Compound; Symmetry; Case; experiment; Functional; Remark; Result
CoMoSi; F-43m; -; -; PBEsol; -; softest optical mode frequency at q = 0 (negative if unstable) 274.5 cm⁻¹
zinc-blende ScN; F-43m; -; ScN (Fm-3m): volume = 10.94 Å³/atom (diffraction); AM05; -; average volume per atom 14 Å^3/atom
GeHf2SiV2; P4mm; -; -; PBE; doubtful: it includes the strain energy of another functional's geometry; enthalpy of formation -0.7 eV atom⁻¹
Cs2AgSbI6 (cesium silver antimony iodide); P4/mmm; -; -; WC; -; average volume per atom 42 Å^3/atom
Ag2AuSb3; Fmm2; -; -; LAK; -; D(E) averaged from about 0.2 eV below to about 0.2 eV above E_F 0.380 states/eV per atom
ordered MnSe0.5Te0.5; P-6m2; -1.6% biaxial strain in the (0001) plane; -; PBE; -; out-of-plane strain ε_⊥ for the (0001) orientation 1.237 %
CuZnAs; F-43m; -1% biaxial strain in the (001) plane; -; PBE+D3(BJ); -; D(E) averaged from about 0.2 eV below to about 0.2 eV above E_F 0.112 states/eV per atom
CGe6Si5; P3m1; -; -; LDA; -; enthalpy of formation 0.3 eV atom⁻¹
zincite (zinc oxide); -; -; highest zone-centre phonon = 552 cm⁻¹ (the silent B1 mode, at 10 K, by inelastic neutron scattering, on a single crystal); PET-OMAD-S (machine-learned potential); without LO-TO splitting; highest Γ-point phonon frequency 524 cm⁻¹
calcite-type zinc carbonate; -; -; -; r²SCAN+D3(BJ)-ATM; -; calculated VBM–CBM gap 4.4 eV
PtS4Ta; P2/m; -; -; PBE+rVV10L; -; calculated VBM–CBM gap 0.0 eV
C6Si5Sn; P3m1; -1.6% biaxial strain in the (0001) plane; -; TPSS; -; effective mass of electrons 0.50 mₑ
C4Ta3Zr3; P3m1; -; -; PBEsol; doubtful; D(E) averaged from about 0.2 eV below to about 0.2 eV above E_F 0.615 states/eV per atom
cubic cesium lead chloride; -; -; volume = 35.22 Å³/atom (diffraction); SevenNet-l3i5 (machine-learned potential); -; average volume per atom 38 Å^3/atom
As2Co2NiPt; P-62m; -; -; PET-OMat-S (machine-learned potential); -; softest optical mode frequency at q = 0 (negative if unstable) -54.35 cm⁻¹
Pt2AgCu5; Cmmm; -0.75% biaxial strain in the (010) plane; -; PBE; -; calculated VBM–CBM gap 0.0 eV
AgAu2Ga; F-43m; -; -; PBEsol; -; calculated VBM–CBM gap 0.0 eV
SnGeSi; Imm2; +1% uniaxial strain along [100]; -; r2SCAN; doubtful; D(E) averaged from about 0.2 eV below to about 0.2 eV above E_F 0.026 states/eV per atom
Li2TiSiO5 (lithium titanium silicate); P4/nmm; +1.5% biaxial strain in the (001) plane; -; PBE; -; "hole conductivity effective mass (directional harmonic mean) 1.506 mₑ; strain-induced change in total energy 2.839 meV atom⁻¹; half-trace of the in-plane stress tensor (compression negative) 2.824 GPa"
HfN3TaTi; P-3m1; +1.5% biaxial strain in the (0001) plane; -; CHGNet 0.3.0 (machine-learned potential); -; average volume per atom 11 Å^3/atom
TiTa2Al9; Fmmm; +1.5% biaxial strain in the (001) plane, other dimensions held; -; vdW-DF-C09; -; D(E) averaged from about 0.4 eV below to about 0.4 eV above E_F 0.270 states/eV per atom
Hf2S10SnZr2; R-3m; -; -; PBEsol; -; "density 5.422 g cm⁻³; mean NN distance 2.576 Å; cell parameter a 4.582 Å; lattice parameter c 49.45 Å; mean S-site bond distance (CN = 4) 2.691 Å"
Ta2MoCd; Fm-3m; -; -; r2SCAN; without LO-TO splitting; highest Γ-point phonon frequency 200 cm⁻¹
N2S2SiV2; P-6m2; -0.8% biaxial strain in the (0001) plane; -; r²SCAN+rVV10; -; "strain-induced change in total energy 2.550 meV atom⁻¹; half-trace of the in-plane stress tensor (compression negative) -4.403 GPa"
O6SnSr2Ti; Fm-3m; +1% biaxial strain in the (110) plane; -; PBE0; -; calculated lowest direct bandgap 5.351 eV
MgTi; P-6m2; -; -; r²SCAN+rVV10; doubtful: it includes the strain energy of another functional's geometry; ΔE relative to the CuPt-type structure 34.80 meV atom⁻¹
ordered Hf0.4Zr0.6N; C2/m; -; -; PET-OMat-S (machine-learned potential); -; average volume per atom 12 Å^3/atom
AlAsInP; R3m; -; -; PBE+D3(BJ); -; softest optical mode frequency at q = 0 (negative if unstable) 66.14 cm⁻¹
ZnSiN2 (zinc silicon nitride); R-3m; -; -; PET-OMAD-S+D3(BJ) (machine-learned potential); -; softest optical mode frequency at q = 0 (negative if unstable) 105.3 cm⁻¹
AuNiSn2; P-3m1; -; -; revTPSS; -; calculated VBM–CBM gap 0.0 eV
Pb3Ti2O7; I4/mmm; -; -; PBEsol; -; hole conductivity effective mass (directional harmonic mean) 0.441 mₑ
HfN4VZr2; P4mm; -; -; PBEsol; doubtful: it includes the strain energy of another functional's geometry; enthalpy of formation -1.7 eV atom⁻¹